First-principles data

When a La-for-Hf substitution in Na₂ZnHfO₄ (C2/m) (25% La) is calculated with GGA-PBEsol, the lattice constant a is 11.00 Å, the lattice constant b is 3.203 Å, the lattice constant c is 5.507 Å, the mean distance from the doped site to its 6 nearest neighbours is 2.347 Å and the change in volume per atom is 4.096 %.

We ran GGA-PBE on a Nb-for-Mo substitution in ReMoO₆ (P4mm) (1 in 4) and found that its lattice constant a is 5.340 Å, its lattice constant c is 3.942 Å, its mean distance from the doped site to its 6 nearest neighbours is 1.996 Å and its change in volume per atom is 2.058 %.

We ran r²SCAN on Mg substituting for Al (site 2 of 6) in Al3PAs2 (Cm) (1 in 18) and found that its lattice constant a is 17.36 Å, its lattice constant b is 3.974 Å, its lattice constant c is 7.944 Å, its mean distance from the doped site to its 4 nearest neighbours is 2.536 Å and its change in volume per atom is 0.921 %.

When a Ge-for-Bi substitution in BiAl₃O₆ (R3) (1 in 4) is calculated with GGA-PBE, the lattice constant a is 5.106 Å, the lattice constant c is 13.53 Å, the mean distance from the doped site to its 6 nearest neighbours is 2.202 Å and the change in volume per atom is -1.712 %.

When a Ga-for-Fe substitution in Ni₃Fe (P4/mmm) (under +2.4% of biaxial strain in the (001) plane, 25% Ga) is calculated with GGA-PBEsol, the lattice constant a is 3.570 Å, the lattice constant c is 3.403 Å, the mean distance from the doped site to its 12 nearest neighbours is 2.507 Å and the change in volume per atom is 0.350 %.

We ran r²SCAN on Hf substituting for Sc in ScAlO3 perovskite (Pnma) (25% Hf) and found that its lattice constant a is 5.292 Å, its lattice constant b is 7.152 Å, its lattice constant c is 4.968 Å, its mean distance from the doped site to its 8 nearest neighbours is 2.235 Å and its change in volume per atom is 1.028 %.

We ran PBE+D3(BJ) on W2MoS6 (Cm) and found that its lattice constant a is 16.40 Å, its lattice constant b is 3.156 Å, its lattice constant c is 6.296 Å, its density is 6.982 g/cm³, its mean distance to the nearest neighbour is 2.403 Å and its β of the conventional cell is 106.8 °.

We ran GGA-PBE on GaAlO₃ (R3̄) and found that its lattice constant a is 4.922 Å, its lattice constant c is 13.38 Å, its density is 5.135 g/cm³, its mean distance to the nearest neighbour is 1.896 Å and its shortest distance between two atoms is 1.888 Å.

We ran GGA-PBE on rock salt yttrium monosulfide (Fm3̄m) and found that its lattice constant a is 5.527 Å, its density is 4.758 g/cm³, its mean distance to the nearest neighbour is 2.764 Å and its shortest distance between two atoms is 2.764 Å. In the lab, it shows a = 5.493 Å (NaCl type, 298 K) and a density of 4.92 g/cm³ (cubic).

We ran GGA-PBEsol on a Mn-for-Li substitution (next to 8 Li) in Li₃In (Fm3̄m) (1 in 24) and found that its lattice constant a is 6.537 Å, its mean distance from the doped site to its 8 nearest neighbours is 2.841 Å and its change in volume per atom is -2.305 %.

When Au₃Cu₅Sn₈ (P2/m) is calculated with r²SCAN, the lattice constant a is 5.220 Å, the lattice constant b is 4.210 Å and the lattice constant c is 14.69 Å.

We ran GGA-PBE on cubic Rb2GeF6 (Fm-3m) and found that its lattice constant a is 8.736 Å, its density is 3.562 g/cm³, its mean distance to the nearest neighbour is 2.120 Å and its mean distance from Rb to its 12 nearest neighbours is 3.108 Å.

We ran PBE+D3(BJ) on ordered Ta₀.₅Nb₀.₅S₁.₅Se₀.₅ (P3m1) and found that its lattice constant a is 3.327 Å and its lattice constant c is 11.84 Å.

We ran r²SCAN on ordered Sn₀.₂₅Ge₀.₅Si₀.₂₅O₂ (C2/m) and found that its lattice constant a is 8.782 Å, its lattice constant b is 5.852 Å, its lattice constant c is 4.470 Å and its β of the conventional cell is 91.04 °.

We ran GGA-PBEsol on MoAs2 (C2/m) and found that its lattice constant a is 9.045 Å, its lattice constant b is 3.281 Å, its lattice constant c is 7.681 Å, its density is 8.202 g/cm³, its mean distance to the nearest neighbour is 2.535 Å and its β of the conventional cell is 119.1 °. When MoAs2 (C2/m) is measured, a = 9.062, b = 3.296, c = 7.715 Å (monoclinic OsGe2-type, C12/m1 setting, powder XRD, on the paper's own axes).

When a Cl-for-O substitution (site 2 of 2) in SrTiO₃ (strontium titanate) (P4/mbm) (1 in 18) is calculated with GGA-PBEsol, the lattice constant a is 5.508 Å, the lattice constant c is 4.067 Å, the mean distance from the doped site to its 2 nearest neighbours is 2.345 Å and the change in volume per atom is 4.347 %.